| crystal | space group | experiment | theory | calculated E_gap [eV] |
|---|---|---|---|---|
| Mo2S3Se | P3m1 | Mo2S3Se (alloy, P63/mmc): optical gap = 1.79 eV (1 layer, photoluminescence) | PBE0 | 1.90 |